Simulation summary

When substitutional Cr on the Fe site (Cr_{Fe}) (site 2 of 3) in Co3Fe2Ge (P-3m1) (site fraction 1/12) is calculated with PBEsol, the lattice constant a is 3.976 Å, the lattice constant c is 9.808 Å, the mean distance from the doped site to its 8 nearest neighbours is 2.488 Å and the change in volume per atom is 0.273 %.
When Si2CGe (Pmm2) is calculated with r2SCAN, the lattice constant a is 3.467 Å, the lattice constant b is 3.477 Å and the lattice constant c is 15.01 Å.
When substitutional Zr on the La site (Zr_{La}) in InLa2Ge2 (P4/mbm) (6.25% Zr-doped) is calculated with r2SCAN, the lattice constant a is 7.704 Å, the lattice constant c is 4.397 Å, the mean distance from the doped site to its 15 nearest neighbours is 3.460 Å and the change in volume per atom is -1.528 %.
We ran r2SCAN+rVV10 on substitutional Sb on the Pb site (Sb_{Pb}) (site 2 of 3) in ordered PbS0.75Te0.25 (Cm) (25% Sb-doped) and found that its lattice constant a is 8.950 Å, its lattice constant b is 8.607 Å, its lattice constant c is 7.800 Å, its mean distance from the doped site to its 6 nearest neighbours is 3.047 Å and its change in volume per atom is -1.506 %.
When CoCr4InSe8 (I-4m2) is calculated with PBEsol, the lattice constant a is 7.379 Å and the lattice constant c is 10.44 Å.
We ran r2SCAN on substitutional Si on the As site (Si_{As}) in ordered Al0.25In0.75As (P-43m) (site fraction 1/16) and found that its lattice constant a is 5.993 Å, its mean distance from the doped site to its 4 nearest neighbours is 2.535 Å and its change in volume per atom is -0.077 %.
When Au2AgZn (R-3m) is calculated with r2SCAN, the lattice constant a is 2.940 Å, the lattice constant c is 26.79 Å, the density is 14.09 g/cm³, the mean distance to the nearest neighbour is 2.748 Å and the shortest distance between two atoms is 2.690 Å.
When substitutional Ga on the Al site (Ga_{Al}) (3-fold site) in Al5RhLa (P4/mmm) (site fraction 1/20) is calculated with r2SCAN, the lattice constant a is 4.362 Å, the lattice constant c is 7.105 Å, the mean distance from the doped site to its 3 nearest neighbours is 2.610 Å and the change in volume per atom is 0.002 %.
We ran r2SCAN on Cu2Ni5Ti (I4/mmm) and found that its lattice constant a is 3.597 Å, its lattice constant c is 13.79 Å, its density is 8.719 g/cm³, its mean distance to the nearest neighbour is 2.483 Å and its shortest distance between two atoms is 2.477 Å.
When substitutional Pb on the Na site (Pb_{Na}) in Ti6Na2O13 (C2/m) (site fraction 1/4) is calculated with r2SCAN, the lattice constant a is 15.07 Å, the lattice constant b is 3.756 Å, the lattice constant c is 9.228 Å, the mean distance from the doped site to its 4 nearest neighbours is 2.630 Å and the change in volume per atom is 0.832 %.
We ran r2SCAN on substitutional Na on the Ba site (Na_{Ba}) in SrBa2TeO6 (R-3) (site fraction 1/8) and found that its lattice constant a is 6.116 Å, its lattice constant c is 14.69 Å and its change in volume per atom is -0.258 %.
When Au substituting for Rh in MnRh (Pm-3m) (1 in 16) is calculated with PBEsol, the lattice constant a is 3.001 Å, the mean distance from the doped site to its 8 nearest neighbours is 2.647 Å and the change in volume per atom is 1.365 %.
In the lab, AlCoMn2 (F-43m) shows a = 5.798 Å (polycrystal, powder X-ray diffraction). We ran r2SCAN on AlCoMn2 (F-43m) (remark: doubtful: the run may have ended in a false, metastable or unconverged electronic or spin state) and found that its lattice constant a is 5.906 Å.
We ran HSE06 on ordered In0.5Al0.5Se (C2/c) and found that its lattice constant a is 10.40 Å, its lattice constant b is 8.620 Å, its lattice constant c is 6.160 Å, its density is 4.450 g/cm³, its mean distance to the nearest neighbour is 2.569 Å and its β of the conventional cell is 125.9 °.
We ran PBEsol on a (010) thin film of Pt2Ti (thickness ≈ 8 Å) and found that its lattice constant a is 2.796 Å, its lattice constant b is 8.520 Å, its mean distance to the nearest neighbour is 2.627 Å and its height between the outermost atoms is 5.616 Å.
We ran r2SCAN on substitutional Sn on the Al site (Sn_{Al}) (next to 11 Al and 1 Ni) in Al8Ni (I4/mmm) (site fraction 1/24) and found that its lattice constant a is 8.397 Å, its lattice constant c is 3.925 Å, its mean distance from the doped site to its 12 nearest neighbours is 2.878 Å and its change in volume per atom is 2.470 %.
When substitutional Ga on the Ge site (Ga_{Ge}) (site 4 of 9) in ordered Ge0.9Si0.1 (Cm) (site fraction 1/45) is calculated with r2SCAN, the lattice constant a is 13.25 Å, the lattice constant b is 3.993 Å, the lattice constant c is 9.776 Å, the mean distance from the doped site to its 4 nearest neighbours is 2.433 Å and the change in volume per atom is -0.003 %.
In experiments on HfS (P-6m2), a = 3.375, c = 3.435 Å (hexagonal). When WC-type HfS (P-6m2) is calculated with r2SCAN, the lattice constant a is 3.387 Å, the lattice constant c is 3.427 Å, the density is 10.27 g/cm³, the mean distance to the nearest neighbour is 2.600 Å and the mean distance from Hf to its 6 nearest neighbours is 2.600 Å.
We ran PBEsol on Ge substituting for Si (next to 2 Si) in Y3Si4 (Cmcm) (1 in 16) and found that its lattice constant a is 3.934 Å, its lattice constant b is 10.43 Å, its lattice constant c is 13.58 Å, its mean distance from the doped site to its 2 nearest neighbours is 2.506 Å and its change in volume per atom is 0.431 %.
When Au2PtY (I4/mmm) is calculated with r2SCAN, the lattice constant a is 4.118 Å, the lattice constant c is 8.865 Å, the density is 14.97 g/cm³, the mean distance to the nearest neighbour is 2.912 Å and the shortest distance between two atoms is 2.912 Å.
We ran r2SCAN on substitutional Nb on the Sc site (Nb_{Sc}) (site 1 of 2) in Sc2S3 (Fddd) (site fraction 1/16) and found that its lattice constant a is 7.409 Å, its lattice constant b is 10.40 Å, its lattice constant c is 22.00 Å, its mean distance from the doped site to its 6 nearest neighbours is 2.550 Å and its change in volume per atom is -0.754 %.
We ran r2SCAN+D3(BJ) on Sn2NbS4Se2 (C2/m) and found that its lattice constant a is 13.62 Å, its lattice constant b is 3.597 Å, its lattice constant c is 8.849 Å, its density is 4.857 g/cm³, its mean distance to the nearest neighbour is 2.541 Å and its β of the conventional cell is 103.5 °.
When substitutional Si on the Ga site (Si_{Ga}) in BiGa2Au9 (P6/mmm) (site fraction 1/6) is calculated with r2SCAN, the lattice constant a is 8.816 Å, the lattice constant c is 3.308 Å, the mean distance from the doped site to its 9 nearest neighbours is 2.702 Å and the change in volume per atom is -0.263 %.
When a (10-10) film of NaSrBi (about 7 Å thick (on the ordered crystal's own axes)) is calculated with PBEsol, the lattice constant a is 4.919 Å, the lattice constant b is 8.305 Å, the mean distance to the nearest neighbour is 3.181 Å and the height between the outermost atoms is 5.665 Å.